Calculated properties

Calculations on a (010)-oriented surface of ordered GaP$_{0.25}$As$_{0.5}$Sb$_{0.25}$ (Cm) (thickness t = 10.3 Å) with r2SCAN+D3(BJ) yield a calculated bandgap of 1.01 eV. With PBE+D3(BJ), we obtain for a sheet of rhombohedral Bi2Se3 (R-3m) (1 layer) a cleavage energy E$_{cl}$ of 0.41 J m-2. Calculations on BiGaInSb (R3m) with PET-OMAD-S (machine-learned potential) yield an average volume per atom of 33.1 A^3/atom. With SCAN, we obtain for sulfur on the carbon site ($\mathrm{S_{C}}$) in CNZr$_3$ (R3c) (25% S doping) a density of states within about 0.4 eV of the Fermi energy of 0.515 states/eV per atom. Calculations on a sheet of WMoSe4 (Pmmn) (2 layers) with HSE06@PBE yield a conduction band minimum below the vacuum level of 3.50 eV. With PBE, we obtain for a neutral zinc vacancy ($\mathrm{V_{Zn}}$) in ordered Mg$_{0.5}$Zn$_{0.5}$O (P4/mmm) (biaxial ε$_∥$ = +3% on (001), 32 atoms/cell) (remark: doubtful: the moment doesn't fit the electron count, so bands are partly filled on this k-mesh) a total spin moment m$_s$ of the cell of 0.520 μ_B and a max. atomic spin moment m$_s$ of 0.053 μ_B. Calculations on Hg$_3$IS (Pm$\bar{3}$m) with PBE (remark: doubtful) yield an average volume per atom of 31.5 A^3/atom. Calculations on ordered Ba$_{0.5}$Sr$_{0.5}$Hf$_{0.5}$Ti$_{0.5}$O$_3$ (Pmm2) with PBE yield an average volume per atom of 13.8 A^3/atom. With PBE, we obtain for a (11$\bar{2}$0)-oriented surface of Ag$_2$AlCu (P3m1) (thickness t = 5.7 Å) a work function of 4.17 eV. With PBE+D3(BJ), we obtain for BiTe (P$\bar{3}$m1) a length of lattice vector a of 4.421 Å and a unit-cell parameter c of 23.74 Å. Measurements on it find a = 6.47 Å (298 K). Calculations on a neutral gallium vacancy ($\mathrm{V_{Ga}}$) in AlGa$_2$N$_3$ (I$\bar{4}$m2) (calculated in a cell of 30 atoms) with PBEsol yield a total spin moment m$_s$ of the cell of 3.001 μ_B and a max. atomic spin moment m$_s$ of 0.433 μ_B. With PBEsol, we obtain for a (11$\bar{2}$0)-oriented surface of ordered CdS$_{0.5}$Se$_{0.5}$ (R3m) (thickness t = 4.2 Å) a conduction band minimum below the vacuum level of 3.84 eV. Calculations on a (111)-oriented surface of L12 FePd$_3$ (thickness t = 6.6 Å) with PBEsol yield a specific surface energy of 1.78 J m-2. With r2SCAN, we obtain for O$_9$Sn$_2$Sr$_3$Zr (Cmmm) an orientationally averaged effective hole mass (harmonic average) of 1.153 m₀. Calculations on zinc-blende BP (F$\bar{4}$3m) with PET-OMat-S+D3(BJ) (machine-learned potential) yield an average volume per atom of 11.4 A^3/atom. As measured, BP (F-43m) has a volume of 11.77 Å³/atom (diffraction). Calculations on a (100)-oriented surface of GaLaO$_4$Sr (I4mm) (thickness t = 3.8 Å) with LAK yield a conduction band minimum below the vacuum level of 1.55 eV.